{"compound": "B1 Cu1 S2", "space_group": "I-42d", "system": "+2% biaxial strain parallel to (110)", "method": "DFT (PBEsol)", "V/N [A^3/atom]": 14.2}
{"compound": "Ge1 Rh1 Ru1 Ti1", "space_group": "F-43m", "method": "r2SCAN meta-GGA", "V/N [A^3/atom]": 14.1}
{"compound": "Nb1 Ru1 Zn2", "space_group": "P4/mmm", "method": "DFT (PBEsol)", "V/N [A^3/atom]": 14.5}
{"compound": "Ge1 K2 Mg1 S2 Se2", "space_group": "C2", "method": "DFT (PBEsol)", "V/N [A^3/atom]": 24.8}
{"compound": "Ac1 Cs2 La1 S3 Se1", "space_group": "Pm", "method": "TM", "V/N [A^3/atom]": 34.1}
{"compound": "Al1 As1", "method": "GFN1-xTB (tight binding)", "V/N [A^3/atom]": 21.7, "measured": "volume = 22.67 Å³/atom (diffraction)"}
{"compound": "Al1 Co2 Si2", "space_group": "P-3m1", "method": "HSE06 hybrid DFT", "V/N [A^3/atom]": 11.9}
{"compound": "N1 Nb1 O2 Sr1", "space_group": "P4mm", "method": "r2SCAN meta-GGA", "V/N [A^3/atom]": 14.0}
{"compound": "MgBe2As2", "space_group": "P-3m1", "method": "r2SCAN meta-GGA", "V/N [A^3/atom]": 15.9}
{"compound": "Ir1 La1", "space_group": "R-3m", "method": "PET-OMat-S (machine-learned potential)", "V/N [A^3/atom]": 31.5}
{"compound": "Cd2 S3 Se3 Zn4", "space_group": "P3m1", "system": "-0.5% biaxial strain parallel to (10-10)", "method": "DFT (PBEsol)", "V/N [A^3/atom]": 22.4}
{"compound": "Ni2 Pt7", "space_group": "P-31m", "system": "pressure: 7.5 GPa", "method": "PET-OMat-S (machine-learned potential)", "V/N [A^3/atom]": 14.3}
{"compound": "C1 In2 N1 Sc6", "space_group": "Fm-3m", "method": "DFT-LDA", "V/N [A^3/atom]": 17.2}
{"compound": "Ti2WAl", "space_group": "P4/mmm", "method": "r2SCAN meta-GGA", "V/N [A^3/atom]": 16.1}
{"compound": "Ca1 Ge1 O5 Zr1", "space_group": "C2/c", "method": "r2SCAN meta-GGA", "V/N [A^3/atom]": 13.4}
{"compound": "Li3VS3Se", "space_group": "R3m", "method": "r2SCAN meta-GGA", "V/N [A^3/atom]": 26.8}
{"compound": "Rb2BaSrSb2", "space_group": "P-4m2", "method": "DFT-LDA", "V/N [A^3/atom]": 43.9}
{"compound": "Ag1 Pd1 Pt1 Zn1", "space_group": "I4/mmm", "method": "DFT (PBEsol)", "V/N [A^3/atom]": 14.7}
{"compound": "Al2 B1 Ga1 N4", "space_group": "I-4", "system": "pressure: 6 GPa", "method": "DFT (PBEsol)", "V/N [A^3/atom]": 9.2}
{"compound": "Ca2 O4 Sn1", "space_group": "Pbam", "system": "+3% biaxial strain parallel to (001)", "method": "r2SCAN meta-GGA", "V/N [A^3/atom]": 13.6, "measured": "unstrained Ca2 O4 Sn1 (Pbam): volume = 13.02 Å³/atom (diffraction)"}
{"compound": "F1 Li1", "system": "-1.6% biaxial strain parallel to (110)", "method": "DFT (PBEsol)", "V/N [A^3/atom]": 7.8, "measured": "unstrained F1 Li1 (Fm-3m): volume = 8.17 Å³/atom (diffraction)"}
{"compound": "Al2 B4 Hf3", "space_group": "R32", "system": "-0.8% uniaxial deformation along [1-100]", "method": "DFT (PBEsol)", "V/N [A^3/atom]": 12.2}
{"compound": "Hg5 S2 Se3", "space_group": "R3m", "method": "PET-OMAD-S (machine-learned potential)", "V/N [A^3/atom]": 27.4}
{"compound": "B2 Fe1", "space_group": "P6/mmm", "method": "SevenNet-l3i5 (machine-learned potential)", "V/N [A^3/atom]": 7.2, "measured": "volume = 8.12 Å³/atom (diffraction)"}